DFT results

As measured, unstrained AlMn2B2 (Cmmm) has a volume of 9.35 Å³/atom (diffraction). Calculations on AlMn2B2 MAB phase (+1% biaxial strain in the (001) plane) with MACE-MPA-0 (machine-learned potential) yield a V/N of 9.2 Å³/atom.